DFT results

## VMo2N3 (R32)
AM05 results
calculated band gap E$_g$: 0.00 eV

## Mg4Cd3O7 (R-3m), on the lattice of Mg4Zn3O7
DFT (PBE) results
electron effective mass: 0.30 m0

## HgMg7S6Te2 (P3m1)
SevenNet-0 (machine-learned potential) results
remark: without LO-TO splitting
ω$_{max}$(Γ): 356 1/cm

## Cd2SeTe (P-4m2), -1.6% biaxial strain in the (001) plane
PET-OMAD-S+D3(BJ) (machine-learned potential) results
total energy per atom referenced to zero strain: 2.067 meV/atom
mean in-plane stress σ$_∥$ (positive = tensile): -0.682 GPa

## Ga$_2$Mg$_3$O$_5$Cl$_2$ (No. 139)
r2SCAN+D3(BJ) results
direction-averaged hole mass m$_h$ (harmonic mean): 1.336 m0

## h-WO$_3$ (No. 191)
DFT (PBEsol) results
remark: doubtful: it includes the strain energy of another functional's geometry
heat of formation: -2.19 eV/atom
lab value: WO3 (yellow, P21/c): formation enthalpy -840 kJ/mol (298 K)

## 3C-SiC (F-43m), at 6 GPa
DFT (PBE) results
V/N: 10.2 Å³/atom
lab value: SiC (F-43m) at ambient pressure: volume 10.35 Å³/atom (diffraction)

## Sn$_5$MgO$_6$ (No. 8), at 5 gigapascals
MACE-MPA-0+D3(BJ) (machine-learned potential) results
V/N: 16.1 Å³/atom

## HfTi3Si2Ge2 (Pmm2)
PET-OMAD-S (machine-learned potential) results
lowest optical phonon frequency at Γ (imaginary shown as negative): 56.05 1/cm

## Sn$_2$GeSiO$_8$ (No. 82), +0.75% isotropic strain within the (100) plane
DFT (PBEsol) results
calculated band gap E$_g$: 1.51 eV

## sinoite (Si$_2$N$_2$O), -2% axial strain in the [100] direction
DFT (LDA) results
total energy per atom referenced to zero strain: 4.153 meV/atom
applied uniaxial stress (σ > 0 for tension): -5.376 GPa

## WMoSeTe3 (P3m1), -2% biaxial strain in the (0001) plane
rev-vdW-DF2 results
total energy per atom referenced to zero strain: 10.67 meV/atom
mean in-plane stress σ$_∥$ (positive = tensile): -3.596 GPa